Computed values

HSE06 gives Sr$_{4}$Sb$_{2}$N [I4/mmm, #139] a theoretical E$_{gap}$ of 0.00 eV.
HISS predicts that a (100) film of BaRh2GeP (about 8 Å thick, with Ru for the outermost Rh) has a theoretical E$_{gap}$ of 0.00 eV.
HSE06 predicts that CuIn$_{2}$AsTe$_{2}$ [I$\bar{4}$m2, #119] has a theoretical E$_{gap}$ of 0.58 eV.
HSE06 gives NbMoCo$_{2}$Si$_{2}$ [Pmn2$_{1}$, #31] a theoretical E$_{gap}$ of 0.00 eV.
rVV10 predicts that HfSeHBr [R3m] has a theoretical E$_{gap}$ of 1.84 eV.
PBEsol predicts that the (111) surface plane of Cu3Au-type MnPd$_{3}$ (11.1 Å thin film) has a theoretical E$_{gap}$ of 0.00 eV.
HSE06 predicts that SnSi3C [Imm2] has a theoretical E$_{gap}$ of 0.00 eV.
rev-vdW-DF2 predicts that the (101) surface plane of Ti$_{2}$VGe$_{2}$ [P4/mbm, #127] (6.2 Å thin film) has a theoretical E$_{gap}$ of 0.00 eV.
LDA gives the (110) surface plane of CaAuAgIn [F$\bar{4}$3m, #216] (7.3 Å thin film) a theoretical E$_{gap}$ of 0.00 eV.
LDA predicts that the (001) surface plane of tetragonal KBH$_{4}$ (9.8 Å thin film) has a theoretical E$_{gap}$ of 5.37 eV.
evGW@r²SCAN predicts that Y2TeSe2 [C2/m] has a theoretical E$_{gap}$ of 1.99 eV.
PBEsol predicts that the (11$\bar{2}$0) surface plane of WMo$_{2}$AlN$_{4}$ [P3m1, #156] (5.9 Å thin film) (remark: doubtful: the gap is so narrow that the bands may be crossed or inverted) has a theoretical E$_{gap}$ of 0.10 eV.
LDA gives NaLi2TeF [P4/mmm] a theoretical E$_{gap}$ of 2.83 eV.
r2SCAN predicts that the (101) surface of Ca3Ga2O6 [I4/mmm] (3.7 Å film) has a theoretical E$_{gap}$ of 2.72 eV.
LDA gives Ni$_{2}$SeTe$_{2}$ [P$\bar{1}$, #2] a theoretical E$_{gap}$ of 0.00 eV.
TASK predicts that RbNa5As2 [Immm] has a theoretical E$_{gap}$ of 1.10 eV.
PBEsol gives NaAgIn2Te4 [I-42m] a theoretical E$_{gap}$ of 0.24 eV.
r²SCAN+D3(BJ) gives HfP$_{2}$O$_{6}$F$_{2}$ [P$\bar{3}$m1, #164] a theoretical E$_{gap}$ of 5.50 eV.
HSE06 gives the (11$\bar{2}$0) surface plane of WC-type HfS (8.4 Å thin film) a theoretical E$_{gap}$ of 0.00 eV.
rVV10 predicts that Hf4Te5S3 [Cm] has a theoretical E$_{gap}$ of 0.00 eV.
Measurements on bulk PdCoO2 (delafossite, R-3m) find a band gap of 0 eV (metallic, no gap). LDA predicts that the (11$\bar{2}$0) surface plane of delafossite PdCoO$_{2}$ (8.4 Å thin film) has a theoretical E$_{gap}$ of 0.00 eV.
MS-B86bl predicts that the (001) surface plane of NiSeS [P2$_{1}$3, #198] (14.2 Å thin film) has a theoretical E$_{gap}$ of 0.00 eV.
r2SCAN gives the (010) surface plane of MgNiIn [Pnma, #62] (10.7 Å thin film) a theoretical E$_{gap}$ of 0.00 eV.
PBEsol gives the (110) surface plane of ZrNiGe half-Heusler (8.2 Å thin film) (remark: doubtful: the gap is so narrow that the bands may be crossed or inverted) a theoretical E$_{gap}$ of 0.04 eV.
HSE06 gives the (001) surface plane of SrCuS$_{2}$ [Cmcm, #63] (6.8 Å thin film) a theoretical E$_{gap}$ of 0.00 eV.
HISS predicts that the (010) surface plane of FeSeS [P2$_{1}$/c, #14] (13.8 Å thin film) (remark: doubtful: the k-points may have missed a band edge, or a crossing of bands) has a theoretical E$_{gap}$ of 2.29 eV.
HSE06 gives HfMn$_{4}$As$_{2}$ [P4$_{2}$/mnm, #136] a theoretical E$_{gap}$ of 0.00 eV.
Experiment gives bulk Sb2SeTe2 (alloy, R-3m) a band gap of 0.42 eV (98 K, FTIR). HISS+SOC predicts that a two-dimensional crystal of Sb$_{2}$SeTe$_{2}$ [P$\bar{1}$, #2] (1 monolayer) has a theoretical E$_{gap}$ of 0.87 eV.
HISS predicts that the (10$\bar{1}$0) surface plane of NiIn$_{6}$Bi$_{2}$ [P$\bar{6}$2m, #189] (20.6 Å thin film) has a theoretical E$_{gap}$ of 0.00 eV.
r²SCAN+rVV10 gives the (11$\bar{2}$0) surface plane of Ni$_{3}$AuInBi [P3m1, #156] (4.4 Å thin film) a theoretical E$_{gap}$ of 0.00 eV.
r2SCAN gives the (100) surface plane of HfCoGe [Pnma, #62] (6.4 Å thin film) a theoretical E$_{gap}$ of 0.00 eV.
HSEsol predicts that Na2ZrCl6 [R-3] has a theoretical E$_{gap}$ of 4.85 eV.